DFT results

## rhombohedral Sb2Te3 [#166]
r²SCAN+D3 results
cell volume per atom: 32.8 Å³ per atom
expt.: volume 31.97 Å³/atom (302 K, diffraction)

## K3CdB5O10 [P21/c], on the r2SCAN structure
LC-ωPBE results
theoretical band gap: 11.35 eV

## cubic Hf3N4
r²SCANh results
theoretical minimum vertical gap between the valence and conduction bands: 1.96 eV
expt.: band gap 1.8 eV (cubic (c-Hf3N4))

## K2Hg(CN)4 [Fd-3m]
r²SCANh results
theoretical band gap: 7.23 eV